Simulation summary

RhSb2 (space group Pnnm, No. 58) by PBE => ρ 8.47 g/cm^3, energy above the lowest-energy combination of other phases 19 meV/atom, cohesive energy 4.13 eV atom⁻¹, total density of states (TDOS) at E_F 0.25 per eV per atom; vs lab value: RhSb2 (P21/c): density = 9 g/cm³ (X-ray density)
KZn2Sb2 (space group I4/mmm, No. 139) by linear response in PBEsol => electron-phonon coupling strength 0.44
BaBiF6 (space group P-1, No. 2) by r2SCAN+rVV10 => ρ 6.56 g/cm^3, energy above the lowest-energy combination of other phases 41 meV/atom, cohesive energy 4.32 eV atom⁻¹
SrZnSi (space group P63/mmc, No. 194) by r2SCAN => magnetization M 0.00 Bohr magnetons per atom
K3Ag8F6 (space group P-3, No. 147), ISPIN = 1 by r2SCAN => ρ 6.28 g/cm^3, cohesive energy 3.22 eV atom⁻¹, total density of states (TDOS) at E_F 0.075 per eV per atom
ZnAl2S4 (space group Fd-3m, No. 227) by HSEsol => calculated energy gap 3.36 eV; vs lab value: band gap = 3.42 eV (spinel)
Hg2O (space group P2/c, No. 13) by r2SCAN+rVV10 => incompressibility 47 GPa
BaSrSbO3N (space group Imm2, No. 44) by r2SCAN => magnetization M 0.00 Bohr magnetons per atom
Sr2BN2I (space group P63/mmc, No. 194) by r2SCAN+rVV10 => cell volume per atom 23.1 Å³ per atom; vs lab value: Sr2BN2I (P21/m): volume = 23.97 Å³/atom (diffraction)
Na(ClO4)He4 (space group Amm2) by PBE0 => cell volume per atom 19.4 Å³ per atom
Cs3Cu2(ClO4)Cl6 (space group Cm, No. 8) by r2SCAN => cell volume per atom 26.3 Å³ per atom
Na2Ba4W2O11 (space group Amm2) by HSE06 => calculated energy gap 4.85 eV